First-principles data

formula	space group	case	experiment	method	remark	result
Pd$_{8}$SbP$_{2}$	C2/m	+1.5% (100) biaxial strain	-	r2SCAN	-	lattice constant a 7.272 Å; lattice constant b 10.98 Å; lattice constant c 4.454 Å; density 10.01 g/cm³; mean distance to the nearest neighbour 2.419 Å; shortest distance from Pd to its first shell of neighbours 2.376 Å
YPdGa	P-62m	-	-	r2SCAN	-	lattice constant a 7.335 Å; lattice constant c 3.782 Å; density 7.492 g/cm³; mean distance to the nearest neighbour 2.770 Å; shortest distance from Y to its first shell of neighbours 2.916 Å; longest distance from Y to its first shell of neighbours 3.233 Å
NbCo2Ag	Fm-3m	-	-	r2SCAN	-	lattice constant a 5.992 Å; density 9.837 g/cm³; mean distance to the nearest neighbour 2.595 Å
TiNi$_{5}$As	P4/mmm	-	-	r2SCAN	-	lattice constant a 3.622 Å; lattice constant c 6.536 Å; density 8.059 g/cm³; mean distance to the nearest neighbour 2.402 Å
GaAl$_{3}$N$_{2}$P$_{2}$	P3m1	-1.5% (11$\bar{2}$0) biaxial strain	-	r2SCAN	-	lattice constant a 3.472 Å; lattice constant c 11.36 Å; density 3.325 g/cm³; mean distance to the nearest neighbour 2.046 Å; shortest distance from Al to its first shell of neighbours 1.881 Å; longest distance from Al to its first shell of neighbours 2.325 Å
LiLuO$_{2}$	I4$_{1}$/amd	-	a = 4.37, c = 9.995 Å (α-RELiO2 (α-FeLiO2 type))	HSE06	-	lattice constant a 4.359 Å; lattice constant c 10.16 Å; density 7.360 g/cm³; mean distance to the nearest neighbour 2.197 Å; shortest distance from Lu to its first shell of neighbours 2.197 Å; longest distance from Lu to its first shell of neighbours 2.264 Å
ZrS$_{2}$	R$\bar{3}$m	-	ZrS2 (P-3m1): density = 3.81 g/cm³	r2SCAN+D3(BJ)	-	lattice constant a 3.674 Å; lattice constant c 17.88 Å; density 3.702 g/cm³; mean distance to the nearest neighbour 2.563 Å
Nb$_{3}$CrC$_{2}$N$_{2}$	P3m1	in the ferromagnetic phase	-	PBEsol	-	lattice constant a 2.984 Å; lattice constant c 10.53 Å; density 7.826 g/cm³; mean distance to the nearest neighbour 2.133 Å
Ca2Pd3Ga	R-3m	-	a = 5.633, c = 12.3 Å (Y2Rh3Ge type, single crystal, 298 K, single-crystal X-ray diffraction)	r2SCAN	-	lattice constant a 5.626 Å; lattice constant c 12.31 Å; density 6.928 g/cm³; mean distance to the nearest neighbour 2.745 Å
Ge$_{2}$SeTe	-	2D form, +3% uniaxial strain along the shortest lattice vector	-	PBEsol	-	lattice constant a 4.177 Å; lattice constant b 4.123 Å; mean distance to the nearest neighbour 2.598 Å; height between the outermost atoms 2.835 Å; shortest distance from Te to its first shell of neighbours 2.709 Å; longest distance from Te to its first shell of neighbours 2.855 Å
monoclinic TaTe$_{2}$	C2/m	+3% (100) biaxial strain	TaTe2 (C2/m): a = 14.76, b = 3.63, c = 9.32 Å (X-ray diffraction at room temperature, on the paper's own axes); unstrained TaTe2 (C2/m): density = 9.4 g/cm³	r2SCAN+D3(BJ)	-	lattice constant a 14.57 Å; lattice constant b 3.771 Å; lattice constant c 9.727 Å; density 8.829 g/cm³; mean distance to the nearest neighbour 2.743 Å; shortest distance from Ta to its first shell of neighbours 2.666 Å
Pd10CdGaAs2	Pmmm	-0.5% biaxial strain in the (100) plane	-	r2SCAN	-	lattice constant a 4.006 Å; lattice constant b 6.950 Å; lattice constant c 7.931 Å; density 10.50 g/cm³; mean distance to the nearest neighbour 2.566 Å; shortest distance from Cd to its first shell of neighbours 2.820 Å
MoPt$_{2}$	Immm	+2% (010) biaxial strain	MoPt2 (Immm): a = 2.748, b = 3.915, c = 8.238 Å (diffraction, on the paper's own axes)	r2SCAN	-	lattice constant a 2.812 Å; lattice constant b 3.877 Å; lattice constant c 8.473 Å; density 17.48 g/cm³; mean distance to the nearest neighbour 2.754 Å; shortest distance from Mo to its first shell of neighbours 2.761 Å
AgS$_{2}$TaO$_{7}$	Cmcm	+1.6% (100) biaxial strain	-	r2SCAN+D3(BJ)	-	lattice constant a 10.61 Å; lattice constant b 7.819 Å; lattice constant c 7.281 Å; density 5.112 g/cm³; mean distance to the nearest neighbour 1.692 Å; shortest distance from O to its first shell of neighbours 1.491 Å
W$_{2}$B	I4/mcm	uniaxial strain ε = -2.25% along [001]	unstrained W2B (CuAl2 type (C16), I4/mcm): a = 5.56, c = 4.74 Å; unstrained W2B (I4/mcm): density = 17.09 g/cm³	r2SCAN	-	lattice constant a 5.601 Å; lattice constant c 4.653 Å; density 17.22 g/cm³; mean distance to the nearest neighbour 2.365 Å; shortest distance from B to its first shell of neighbours 2.327 Å; longest distance from B to its first shell of neighbours 2.384 Å
ZrNiGe	Pnma	uniaxial strain ε = +2% along [010]	ZrNiGe (Pnma): a = 6.553, b = 3.883, c = 7.36 Å (quoted from experiment, on the paper's own axes)	r2SCAN	-	lattice constant a 6.527 Å; lattice constant b 3.958 Å; lattice constant c 7.272 Å; density 7.869 g/cm³; mean distance to the nearest neighbour 2.536 Å; shortest distance from Zr to its first shell of neighbours 2.767 Å
TlNiAlF$_{6}$	P312	+2.4% (0001) biaxial strain	-	HSE06	-	lattice constant a 5.285 Å; lattice constant c 6.020 Å; density 4.608 g/cm³; mean distance to the nearest neighbour 1.967 Å; shortest distance from F to its first shell of neighbours 1.831 Å; longest distance from F to its first shell of neighbours 2.045 Å
Co$_{4}$PtMn$_{3}$	R3m	-	-	PBEsol	doubtful	lattice constant a 2.521 Å; lattice constant c 48.52 Å; density 11.11 g/cm³; mean distance to the nearest neighbour 2.422 Å
keatite (SiO2)	P43212	-4.5% uniaxial strain along [110]	unstrained SiO2 (hexagonal): density = 2650 kg/m³, or 2.65 g/cm³ (298 K); unstrained SiO2 (keatite, tetragonal, P41212): a = 7.456, c = 8.604 Å	PBEsol	-	lattice constant a 7.409 Å; lattice constant c 9.442 Å; density 2.314 g/cm³; mean distance to the nearest neighbour 1.614 Å; shortest distance from O to its first shell of neighbours 1.606 Å; longest distance from O to its first shell of neighbours 1.628 Å
TaW$_{3}$Se$_{8}$	Imm2	uniaxial strain ε = +0.5% along [100]	-	r2SCAN+D3(BJ)	-	lattice constant a 3.357 Å; lattice constant b 25.89 Å; lattice constant c 5.778 Å; density 9.020 g/cm³; mean distance to the nearest neighbour 2.538 Å; shortest distance from W to its first shell of neighbours 2.528 Å
C$_{7}$H$_{3}$ClN$_{2}$O$_{2}$	P$\bar{1}$	at 1.5 GPa	C7H3ClN2O2 (P-1): a = 7.226, b = 7.761, c = 7.797 Å (single crystal, 294 K, single-crystal X-ray diffraction, on the paper's own axes)	r2SCAN+D3(BJ)	-	lattice constant a 6.929 Å; lattice constant b 7.081 Å; lattice constant c 7.562 Å; density 1.826 g/cm³; mean distance to the nearest neighbour 1.222 Å; shortest distance from H to its first shell of neighbours 1.078 Å
CoCr2Se4	C2/m	+3% biaxial strain in the (001) plane	-	PBEsol	-	lattice constant a 12.70 Å; lattice constant b 3.705 Å; lattice constant c 6.119 Å; density 6.374 g/cm³; mean distance to the nearest neighbour 2.452 Å; shortest distance from Se to its first shell of neighbours 2.391 Å
Pb2SnSSe2	Imm2	-	-	r2SCAN	-	lattice constant a 4.277 Å; lattice constant b 6.059 Å; lattice constant c 12.94 Å; density 7.162 g/cm³; mean distance to the nearest neighbour 2.939 Å
La$_{2}$CdSi$_{2}$	C2/m	-	-	PBEsol	-	lattice constant a 11.22 Å; lattice constant b 4.478 Å; lattice constant c 10.97 Å; density 6.171 g/cm³; mean distance to the nearest neighbour 2.728 Å; β of the conventional cell 119.3 °